DFT results

1. Hf2CrMn3 in R-3m, +2.4% biaxial strain in the (10-10) plane: PET-OMat-S (machine-learned potential) E(ε) − E(0) 12.19 meV per atom, mean in-plane normal stress in the tension-positive convention 5.489 GPa
2. TiHf2VO8 in C222, -2% biaxial strain in the (100) plane: OFR2 near-Fermi-level density of states (DOS, window half-width ≈ 0.4 eV) 0.180 states/eV per atom, spin polarisation near the Fermi level 96.20 %, maximum local spin moment 0.939 μB
3. PtMoSe3Te in Pm: DFT (r2SCAN) near-Fermi-level density of states (DOS, window half-width ≈ 0.2 eV) 0.506 states/eV per atom
4. cubic CoCsO2 in Fd-3m, #227: hybrid DFT (HSE06) maximum local spin moment 2.990 μB [measured: CoCsO2 (Cmce): ordered moment = 2.628 μB (for Co, 300 K, neutron powder diffraction)]
5. tetragonal TaNiF6 in P4/mmm, #123, ordered P4/mmm structure with 67% unlike-atom pairs: DFT-PBEsol cell volume per atom 16 Å3/atom
6. monoclinic Mn2GeCl6 in C2/m, #12, 90° spiral spin structure: r²SCAN+rVV10 maximum local spin moment 4.437 μB, energy relative to the ferromagnetically initialized state -1.999 meV per Mn atom
7. orthorhombic SbTaO4 in Cmc21, #36: B3LYP calculated minimum direct energy gap 4.450 eV [measured: SbTaO4 (Pna21): band gap = 3.7 eV (powder, diffuse reflectance)]
8. hexagonal ScRbTe2 in P63/mmc, #194: DFT-PBEsol Debye temperature (elastic) 203.2 K
9. tetragonal Ti2LaKO6 in P4/mmm, #123: DFT (r2SCAN) elastic tensor component C33 353.8 GPa, elastic tensor component C44 106.3 GPa, Poisson's ratio (Hill) 0.259, polycrystalline P-wave velocity 8.151 km/s, aggregate shear-wave velocity VS 4.652 km/s, Debye temperature (elastic) 673.0 K
10. FeRhAl2 in P4/mmm, on the lattice of FeCoAl2: PBEsol+SOC near-Fermi-level density of states (DOS, window half-width ≈ 0.2 eV) 0.643 states/eV per atom, maximum local spin moment 0.310 μB, magnitude of the largest atomic orbital magnetic moment 0.019 μB
11. tetragonal ZnLiPtPd in I4/mmm, #139: DFT-PBEsol elastic tensor component C44 77.13 GPa, Poisson's ratio (Hill) 0.311, polycrystalline P-wave velocity 4.276 km/s, aggregate shear-wave velocity VS 2.239 km/s, Debye temperature (elastic) 316.0 K
12. orthorhombic ordered Cu2Al0.5Ga0.5 in Pmc21, #26, in the Au4AlGa lattice: HSEsol calculated energy gap 0.0 eV
13. monoclinic MoTiSe4 in Cm, #8: DFT-PBEsol (remark: doubtful: it includes the strain energy of another functional's geometry) heat of formation -0.8 eV atom⁻¹
14. triclinic MoNb2TaC4 in P1, #1, chemically ordered, P1: DFT-PBEsol (remark: doubtful: the cells may differ in a second way, such as a distortion that only some of them made, so their differences needn't come from the stated change) near-Fermi-level density of states (DOS, window half-width ≈ 0.4 eV) 0.321 states/eV per atom, relative energy E_rel (reference: C2/m ordering) -4.479 meV per atom
15. monoclinic Zn2PbCs2S4 in C2/m, #12: hybrid DFT (HSE06) length of lattice vector a 16.02 Å, b lattice parameter 4.113 Å, c 8.180 Å, density 4.795 g/cc, average nearest-neighbor distance 2.668 Å, lattice parameter β (conventional cell) 109.9 deg
16. CuGaTe2 in Pm: rev-vdW-DF2 ⟨d⟩ from the Ga site to its 8 NNs 2.835 Å
17. cubic ZnN2O6 in Pa-3, #205, uniaxial [110] strain of -2.4%, laterally clamped: DFT-PBEsol (remark: doubtful) electron effective mass m* 7.27 m_0
18. orthorhombic MoNb3N3 in Immm, #71: RPA@r²SCAN heat of formation -0.9 eV atom⁻¹
19. trigonal TiAg2N2 in P-3m1, #164: r²SCAN+SOC near-Fermi-level density of states (DOS, window half-width ≈ 0.2 eV) 0.238 states/eV per atom
20. orthorhombic RuHfGe in Pnma, #62: DFT (LDA) (remark: doubtful: it includes the strain energy of another functional's geometry) energy relative to the P-62m phase 54.84 meV per atom
21. α-oxygen: PBEsol+SOC maximum local spin moment 0.806 μB, magnitude of the largest atomic orbital magnetic moment 0.001 μB
22. monoclinic Be2Cd3STe4 in Cm, #8: HISS electron effective mass m* 0.18 m_0
23. tetragonal YSbO4 in I41/amd, #141: DFT (r2SCAN) heat of formation -2.5 eV atom⁻¹
24. delafossite CuLaO2 in R-3m, #166, (11-20) biaxial strain, ε = +3%: DFT (r2SCAN) cell volume per atom 19 Å3/atom [measured: unstrained CuLaO2 (R-3m): volume = 18.10 Å³/atom (diffraction)]